Simulation summary

## CoPtNiAl(11-20) (space group #160), slab thickness = 8.1 Å
PBEsol results
vacuum work function: 4.68 eV

## BaInTeO6 (space group P312), neutral Ba interstitial, 27-atom cell, from the pure elements
MACE-MPA-0 (machine-learned potential) results
formation energy: -6.68 eV

## LiMgAs (space group F-43m)
r2SCAN results
volume per atom: 19.6 Å³ per atom

## HZn2BO4 (space group #4)
LDA results
remark: doubtful: it includes the strain energy of another functional's geometry
formation energy from the elements: -1.94 eV per atom
experimental value: formation enthalpy -3030 kJ/mol for Zn4B2H2O8 (powder, solution calorimetry in hydrochloric acid)